Simulation summary

compound; symmetry; system; experiment; functional; remark; result
B2 RuAl; Pm-3m; +1.5% shear strain between [110] and [001]; -; DFT (PBEsol); without LO-TO splitting; highest Γ-point phonon frequency 332 1/cm
rocksalt scandium arsenide; -; biaxial ε∥ = -1.2%, (001) plane; unstrained ScAs (Fm-3m): volume = 20.39 Å³/atom (diffraction); MACE-MPA-0 (machine-learned potential); -; mean atomic volume 20 Å3/atom